Simulation summary

## Na2LiN3O6 in Imm2, (010) surface, 10.3 Å film
HSE06@PBE results
E_vac − E_CBM: 2.13 eV

## TiFe₃N in Pm-3m, cubic
DFT-LDA results
net magnetization: 0.10 μB/atom

## FeGa2Se4 in P-42m, neutral Se vacancy, 28-atom cell, from the pure elements
PET-OMat-S (machine-learned potential) results
E_form: 2.55 eV

## ZrTi₂N₃ (010) surface in Immm, orthorhombic, 6.5 Å film
GGA-PBE results
D(E) averaged from about 0.2 eV below to about 0.2 eV above E_F: 0.369 states/eV per atom

## BN in Fmm2, orthorhombic, freestanding sheet, 1 layer
DFT-LDA results
IP: 6.08 eV

## In₂Ga₂AlP₅ in Imm2, orthorhombic
TPSS results
electron band mass: 0.17 mₑ

## K₂CuAs (010) surface in Cmcm, orthorhombic, 19.1 Å film
PET-OMAD-S+D3(BJ) (machine-learned potential) results
E_surf: 0.94 J m⁻²

## Ga₃P₃H₂ in R3m, rhombohedral, freestanding sheet, 2 layers
DFT-LDA results
cleaving energy: 0.31 J m⁻²

## Cs5RbCl6 in P-3m1, neutral H interstitial, 36-atom cell, from the pure elements
DFT-LDA results
remark: doubtful: it includes the strain energy of another functional's geometry
E_form: 2.12 eV

## rock-salt ScN in Fm-3m, (110) surface, 9.5 Å film
DFT-LDA results
IP: 3.65 eV

## As2Se3 in P21/c
PBE+D3 results
average volume per atom: 26.2 Å^3/atom
measured: volume = 25.93 Å³/atom (diffraction)

## Zr₄Ni₇Ge₆ in Im-3m, cubic
r²SCAN results
calculated energy band gap: 0.00 eV